Calculations on CrRh3 intermetallic (Pm-3m) with PBEsol yield a ΔHf of -0.12 eV per atom.
Calculations on Hf2MoIn intermetallic (P4/mmm) (pressure: 6 GPa) with WC yield a N(E) within ~0.2 eV of EF of 0.547 states/eV per atom and a Fermi-surface average of vF of 4.412 10⁵ m/s.
When Ga2Te5 (I4/m) is measured, the smallest direct gap is 1.36 eV (film, optical absorption corrected for scattering). Calculations on Ga2Te5 (digallium pentatelluride) (I4/m) with DD-RSH-CAM yield a theoretical bandgap of 1.65 eV.
With HISS+SOC, we obtain for ordered MgGeP1.5Sb0.5 (C2) a volume per atom of 23.7 Å3/atom.